## LiIrGe2O6 (space group R3)
r2SCAN results
volume: 9.6 Å³ per atom

## uranium rhodium silicide (URh2Si2) (space group P4/nmm, #129)
PBEsol results
volume: 15.9 Å³ per atom
measured: URh2Si2 (I4/mmm): volume 16.08 Å³/atom (diffraction)

## Nb-V-Rh compound NbV4Rh5 (space group P4/mmm, #123), under uniaxial strain of +2.4% in the [100] direction
MACE-MPA-0 (machine-learned potential) results
volume: 14.3 Å³ per atom

## Co-Pd-Ni compound Co6PdNi5 (space group Immm, #71)
PBEsol results
volume: 10.8 Å³ per atom

## Hf-Zr-Ag compound HfZr2Ag (space group P4/mmm, #123), (110) biaxial strain, ε = -1%
r2SCAN results
volume: 21.2 Å³ per atom

## Au4Cu3 (space group I4/mmm)
EAM (force field) results
remark: doubtful: it relaxed to a cell whose proportions differ from the given one's by over 8%
volume: 14.9 Å³ per atom

## ZrPd6Bi (space group P4/mmm)
BEEF-vdW results
volume: 17.5 Å³ per atom

## AsB4NP2 (space group P3m1, #156), under 2.5 GPa pressure
r²SCAN0 results
volume: 10.5 Å³ per atom

## HgSeTe4Zn4 (space group I4mm, #107)
PBEsol results
volume: 24.4 Å³ per atom

## AlAs2In2P (space group P3m1, #156), under 1.5 GPa pressure
r2SCAN results
volume: 25.1 Å³ per atom

## CdGeNSr2 (space group P21/m, #11), (001) biaxial strain, ε = -3%
r²SCAN+D3(BJ) results
volume: 23.6 Å³ per atom

## MgSnBr6 (space group P312)
PBEsol results
volume: 27.5 Å³ per atom

## In5AlP5As (space group P3m1)
r2SCAN results
volume: 25.2 Å³ per atom

## Fe-Pt-Ga compound FePt2Ga (space group I4/mmm, #139), under uniaxial strain of +2% in the [001] direction
WC results
volume: 14.2 Å³ per atom

## scandium nickel arsenide (ScNi4As2) (space group P42/mnm, #136)
MACE-MPA-0 (machine-learned potential) results
volume: 13.6 Å³ per atom

## ruthenium vanadium oxide (Ru2VO6) (space group Cmmm, #65)
r2SCAN results
volume: 10.1 Å³ per atom